Simulation summary

r2SCAN gives BaSr₂CoSi₂O₈ (#164) (remark: without LO-TO splitting) a maximum zone-center phonon frequency (no LO-TO splitting) of 1015 1/cm.
r2SCAN gives CaNb2Pt2 (I4/mmm) (remark: without LO-TO splitting) a maximum zone-center phonon frequency (no LO-TO splitting) of 210 1/cm.
PBEsol gives cesium silver carbide (CsAgC₂) (#123) (remark: without LO-TO splitting) a maximum zone-center phonon frequency (no LO-TO splitting) of 1974 1/cm. Measurements on CsAgC2 (P42/mmc) find a highest zone-centre phonon of 1965 cm⁻¹ (powder, Raman).
r2SCAN predicts that Hg₄BeSeTe₄ (#160) (remark: without LO-TO splitting) has a maximum zone-center phonon frequency (no LO-TO splitting) of 456 1/cm.
SevenNet-l3i5 (machine-learned potential) gives Y₂Si₂S₇ (#12) (remark: without LO-TO splitting) a maximum zone-center phonon frequency (no LO-TO splitting) of 545 1/cm.
PBEsol gives Fe2CoSn (F-43m) (remark: without LO-TO splitting) a maximum zone-center phonon frequency (no LO-TO splitting) of 251 1/cm.
PBEsol gives cobalt iron oxide (CoFeO₃) (#161) (remark: without LO-TO splitting) a maximum zone-center phonon frequency (no LO-TO splitting) of 618 1/cm.
PBEsol gives yttrium scandium indium nitride (YSc₂InN₄) (#123) (under biaxial strain of -1% in the (001) plane) (remark: without LO-TO splitting) a maximum zone-center phonon frequency (no LO-TO splitting) of 542 1/cm.
HSE06 gives intermetallic RuPtAgAl₃ (#38) (remark: without LO-TO splitting) a maximum zone-center phonon frequency (no LO-TO splitting) of 376 1/cm.
PBEsol gives Cd₃Zn₃S₂Se₄ (#156) (remark: without LO-TO splitting) a maximum zone-center phonon frequency (no LO-TO splitting) of 300 1/cm.
PBEsol gives lithium nickel telluride (LiNiTe₂) (#166) (remark: without LO-TO splitting) a maximum zone-center phonon frequency (no LO-TO splitting) of 284 1/cm.
LDA predicts that potassium tetrafluoroaurate(III) (#140) (remark: without LO-TO splitting) has a maximum zone-center phonon frequency (no LO-TO splitting) of 598 1/cm.
r2SCAN predicts that alpha-Ga4GeO8 (C2/m) (remark: without LO-TO splitting) has a maximum zone-center phonon frequency (no LO-TO splitting) of 821 1/cm.
PBEsol gives MgZnSSe (#160) (remark: without LO-TO splitting) a maximum zone-center phonon frequency (no LO-TO splitting) of 346 1/cm.
PET-OMAD-S (machine-learned potential) gives NbMo3 (P4/mmm) (remark: without LO-TO splitting) a maximum zone-center phonon frequency (no LO-TO splitting) of 261 1/cm.
r2SCAN+D3(BJ) predicts that HgGaSTe (#164) (remark: without LO-TO splitting) has a maximum zone-center phonon frequency (no LO-TO splitting) of 352 1/cm.